DFT results

1. PbCdI2Br2 [C2/m, No. 12]: HSE06 hybrid DFT computed bandgap energy 3.35 eV
2. Na2CaSb2 [P42/mnm, No. 136]: DFT (PBE) E_form -0.55 eV atom⁻¹
3. Fe6GeSi [P4/mmm]: r2SCAN meta-GGA mean atomic volume 11.0 Å3/atom
4. FeVTe3 [P21/m]: r2SCAN+rVV10 computed bandgap energy 0.00 eV
5. Tl3PbF5 [P4/nmm, No. 129]: HSE06 hybrid DFT computed direct gap E_g^dir 3.88 eV
6. pentavanadium trisilicide [I4/mcm, No. 140]: r2SCAN meta-GGA mean atomic volume 12.8 Å3/atom; vs experimental value: volume = 13.21 Å³/atom (diffraction)
7. CdMn2Te4 [Fd-3m, No. 227]: r2SCAN meta-GGA magnetic moment per atom 1.14 μ_B/atom
8. sodium hexachlorotitanate [P-31c, No. 163]: r2SCAN+U density 2.27 g/cm^3, energy relative to competing phases 11 meV per atom
9. K4CdAs2 [R-3m, No. 166]: HSE06 hybrid DFT computed direct gap E_g^dir 1.37 eV
10. Fe3Se4 [C2/m]: r2SCAN meta-GGA mean atomic volume 20.2 Å3/atom; vs experimental value: volume = 17.70 Å³/atom (diffraction)
11. Bi2CdS4 [C2/m, No. 12]: r2SCAN+rVV10 mean atomic volume 24.4 Å3/atom
12. ordered Zr0.5Ti0.5F3 [Fm-3m, No. 225]: r2SCAN meta-GGA density 3.04 g/cm^3, atomization energy per atom 5.66 eV atom⁻¹
13. Y2MgGeO6 [R3, No. 146]: r2SCAN meta-GGA magnetic moment per atom 0.00 μ_B/atom
14. Na2SrAl4Si4O16 [Iba2]: r2SCAN meta-GGA r2SCAN electronic dielectric constant 2.46
15. Zr2Nb7Ga [P4/mmm, No. 123]: DFT (PBE) rigidity modulus 20 GPa, E-modulus 56 GPa
16. CeVGe3 [P63/mmc, No. 194]: r2SCAN meta-GGA density 7.27 g/cm^3, energy relative to competing phases -31 meV per atom, atomization energy per atom 4.64 eV atom⁻¹, D(E_F) 0.38 per eV per atom
17. ZnPtO3 [R-3]: r2SCAN+rVV10 density 9.55 g/cm^3, atomization energy per atom 4.32 eV atom⁻¹
18. Mg(CN)2 [P-3m1, No. 164]: r2SCAN meta-GGA density 1.63 g/cm^3, energy relative to competing phases 726 meV per atom, atomization energy per atom 5.18 eV atom⁻¹
19. Na2Ba(O2)2 [C2/m, No. 12]: HSE06 hybrid DFT computed bandgap energy 4.37 eV
20. LiLa2RhO6 [P21/c, No. 14]: r2SCAN meta-GGA magnetic moment per atom 0.20 μ_B/atom
21. Cu3Ni4O7 [R3, No. 146]: r2SCAN meta-GGA density 6.96 g/cm^3, energy relative to competing phases 89 meV per atom, atomization energy per atom 4.49 eV atom⁻¹
22. Nb2PbC [P-3m1, No. 164]: r2SCAN meta-GGA rigidity modulus 29 GPa, E-modulus 78 GPa
23. Fe3O2Br5 [Imm2, No. 44]: r2SCAN+U+rVV10 density 3.81 g/cm^3, energy relative to competing phases 141 meV per atom
24. Li5Al3Mo2O10 [C2/m]: r2SCAN+U magnetic moment per atom 0.00 μ_B/atom